formula, symmetry, case, method, remark, result, measured
monoclinic Sn2MoZrS8, C2/m, -, DFT-LDA, -, theoretical E_gap 0.00 eV, -
trigonal Hg2Mg2SSe3, P3m1, -, MS1, -, electron band mass 0.07 m_0, -
monoclinic Y8ON, C2, +1.5% (010) biaxial strain, MS1, -, DOS near E_F (about ±0.2 eV) 1.376 states/eV per atom, -
tetragonal Sn6AgBa, P4/mmm, -, PBEsol+D3, doubtful: it includes the strain energy of another functional's geometry, ΔH_f -0.20 eV per atom, -
monoclinic HgCu2SiSeTe3, Cm, -, SevenNet-0 (machine-learned potential), -, cell volume per atom 27.3 Å^3/atom, -
tetragonal Pd6MnZn, P4/mmm, -, PBEsol+DMFT, -, largest local d moment surviving at long times in the paramagnet 4.066 Bohr magnetons; maximum instantaneous local moment of a d shell 4.150 Bohr magnetons, -
rhombohedral In2YRbBr6, R3, +1.6% (10-10) biaxial strain, r²SCAN, -, strain energy 0.143 meV/atom; direction-averaged in-plane stress σ_ip (positive for tension) 0.050 GPa, -
CsBrF6, R-3m, -1.5% uniaxial strain along [0001], GGA-PBEsol, -, cell volume per atom 19.1 Å^3/atom, unstrained CsBrF6 (R-3): volume = 17.48 Å³/atom (diffraction)
W2CoNiAl4, P4/mmm, -, MACE-MPA-0 (machine-learned potential), without LO-TO splitting, highest optical phonon frequency at Γ 318 cm⁻¹, -
monoclinic C9H10As2, P2_1, -, GLLB-SC, -, theoretical E_gap 4.72 eV, -
monoclinic Y6AsP4Bi, C2/m, -0.8% uniaxial strain parallel to [001], r²SCAN, -, DOS near E_F (about ±0.4 eV) 0.108 states/eV per atom; strain energy 0.629 meV/atom; uniaxial stress σ (positive in tension) -0.997 GPa, -
rhombohedral In3BP4, R3m, -, HSE, -, theoretical E_gap 0.44 eV, -